Computed values

Cd3S2Te in P3m1 by vdW-DF -> lowest optical phonon at the zone centre (negative if imaginary) 27.11 cm⁻¹
cubic cobalt in Fd-3m, No. 227 by PBEsol (remark: doubtful) -> bulk modulus 219 GPa [measured: Co (hcp, P63/mmc): bulk modulus = 196 GPa (extrapolated to 0 K)]
tetragonal Co2PtNi5 in P4/mmm, No. 123 by EAM (force field) -> elastic constant C44 107.7 GPa
cubic ordered Al0.75In0.25P in P-43m, No. 215, +0.5% biaxial strain in the (001) plane by PBEsol -> density 3.062 g/cm³, mean distance to the nearest neighbour 2.399 Å, shortest distance from Al to its first shell of neighbours 2.382 Å, longest distance from Al to its first shell of neighbours 2.382 Å, strain normal to the (001) plane -0.535 %
orthorhombic HfTi2TaSi4 in Pmmm, No. 47, at 12 GPa by PBEsol -> density of states within about 0.2 eV of the Fermi level 0.503 states/eV per atom
monoclinic WMo5 in P2/m, No. 10, -1.5% uniaxial strain along [100] by PET-OMat-S (machine-learned potential) -> energy relative to the unstrained cell 3.098 meV/atom, uniaxial stress, positive in tension -4.311 GPa
hexagonal zirconium diphosphide in P6/mmm, No. 191, on the lattice of YP2 by LAK -> density of states within about 0.2 eV of the Fermi level 0.491 states/eV per atom, mean Fermi velocity 8.033 10⁵ m/s
simple cubic silicon by PBEsol -> volume 16.0 Å³/atom [measured: Si (Fd-3m): volume = 20.02 Å³/atom (298 K, diffraction)]
hexagonal Cs3CuO in P63/mmc, No. 194 by HSE06 -> theoretical smallest direct gap 2.455 eV
GaAl2As3 in P3m1, on the lattice of GaAl2P3 by PBEsol -> elastic constant C33 188.5 GPa, elastic constant C44 34.57 GPa, Poisson's ratio (Hill average) 0.344, longitudinal speed of sound in a polycrystal 5.961 km/s, transverse speed of sound in a polycrystal 2.910 km/s, elastic Debye temperature 356.4 K
WMoO6 in P4cc, -2.25% biaxial strain in the (001) plane by PBE0@PBE -> theoretical smallest direct gap 3.256 eV
PbZnS2 in P3m1 by PET-OMat-S (machine-learned potential) -> volume 27.1 Å³/atom
tetragonal ordered LiI0.5Br0.5 in P4/mmm, No. 123 by RPBE (remark: doubtful) -> hole mass (harmonic mean over directions) 1.031 m_e
HfZrS4, sheet, +1% biaxial strain in its plane by LDA -> ionization potential 6.55 eV
monoclinic KCr3O8 in C2/m, No. 12, spins ferromagnetic by PBE -> volume 15.7 Å³/atom [measured: KCr3O8 (C2/m): volume = 14.89 Å³/atom (diffraction)]
trigonal NbWSTe3 in P3m1, No. 156 by r2SCAN+rVV10 -> volume 24.4 Å³/atom
tetragonal ordered Si2.5Ge0.5C2 in I-4, No. 82, -0.5% biaxial strain in the (001) plane by PBE -> volume 12.1 Å³/atom
Pb9Si7 in Cm by PBEsol -> volume 30.7 Å³/atom
cubic GdRhAg12 in Fm-3c, No. 226 by PBE+U -> largest spin moment on one atom 6.980 μB
Re4SSeTe6 in P3m1 by LDA -> density of states within about 0.4 eV of the Fermi level 0.871 states/eV per atom, largest spin moment on one atom 0.002 μB
CoRuSi4 in P4/mmm by PBEsol -> formation energy -0.45 eV/atom
hexagonal lanthanum oxide in P-3m1, No. 164, +1% biaxial strain in the (0001) plane by HSE06 -> theoretical band gap 5.16 eV [measured: unstrained La2O3 (P-3m1): band gap = 6.0 eV (indirect, approximate)]
orthorhombic RuTaO4 in Cmmm, No. 65 by PET-OMat-S (machine-learned potential) -> lowest optical phonon at the zone centre (negative if imaginary) 33.30 cm⁻¹
tetragonal LiPt6Pd in P4/mmm, No. 123, -2% uniaxial strain along [001] by PBE -> density of states within about 0.2 eV of the Fermi level 1.067 states/eV per atom, energy relative to the unstrained cell 2.745 meV/atom, uniaxial stress, positive in tension -2.927 GPa
monoclinic Li2Ni3VO8 in P2/c, No. 13 by PBE+U -> lattice constant a 5.909 Å, lattice constant b 4.909 Å, lattice constant c 10.72 Å, β of the conventional cell 108.0 °
tetragonal lithium indium oxide in P4/nmm, No. 129 by PBE+D3(BJ) (remark: without LO-TO splitting) -> highest zone-center phonon 701 cm-1
In5AlP6 in P-4m2, at 3 GPa by HSE06@PBE -> theoretical band gap 1.93 eV
ScInN2 in R-3m by HSE06 -> theoretical smallest direct gap 3.454 eV
hexagonal MgFBr in P63/mmc, No. 194, +1.2% uniaxial strain along [1-100] by CHGNet 0.3.0 (machine-learned potential) -> energy relative to the unstrained cell 0.076 meV/atom, uniaxial stress, positive in tension 0.102 GPa
rhombohedral ordered ZnS0.6Se0.4 in R3m, No. 160, -2.4% uniaxial strain along [1-100] by Stillinger-Weber (force field) -> energy relative to the unstrained cell 3.198 meV/atom, uniaxial stress, positive in tension -2.050 GPa
Hf3ScTi4Si8 in Pm by WC (remark: doubtful: the average over energy may be far from the value at the Fermi level itself, and can even change the other way) -> density of states within about 0.4 eV of the Fermi level 0.397 states/eV per atom
orthorhombic titanium orthosilicate in Cmmm, No. 65, +1% uniaxial strain along [001] by PBE (remark: without LO-TO splitting) -> highest zone-center phonon 824 cm-1